First-principles data

Au2Ni2SnSb (space group I4mm)
functional: SOGGA11
ΔH_f: -0.19 eV/atom

TaZr2MoP4 (space group Pmm2)
functional: PBEsol
average volume per atom: 16.4 Å³/atom

Ag2HgSnTeSe3 (space group Cm)
functional: PET-OMat-S (machine-learned potential)
remark: without LO-TO splitting
highest Γ-point phonon frequency: 203 cm-1

Ge2BiSbSe5 (space group Cm), +1% uniaxial deformation along [100], cell otherwise fixed
functional: r²SCAN
average nearest-neighbour interatomic distance: 2.609 Å
shortest center-to-vertex distance in the Se coordination polyhedron: 2.487 Å
maximum first-shell bond length around selenium: 3.475 Å

Ta3NbN4 (space group P-6m2)
functional: rev-vdW-DF2
electronic density of states near the Fermi level (within about 0.2 eV): 0.051 states/eV per atom

ordered InSb0.5P0.5 (space group Cm)
functional: PET-MAD-S 1.6 (machine-learned potential)
compression modulus: 52 GPa

W2Ni (space group I4/mcm)
functional: PBEsol
stiffness matrix element C33: 488.9 GPa
stiffness matrix element C44: 162.4 GPa
Poisson's ratio ν_H in the Hill approximation: 0.307
isotropic aggregate V_P: 5.408 km s⁻¹
aggregate shear-wave velocity V_S: 2.855 km s⁻¹
Debye characteristic temperature from elastic data: 395.5 K

alpha-SnS (space group Pnma)
functional: HSE06
computed E_g: 1.39 eV
experiment: band gap 1.01 eV (powder, diffuse reflectance spectroscopy)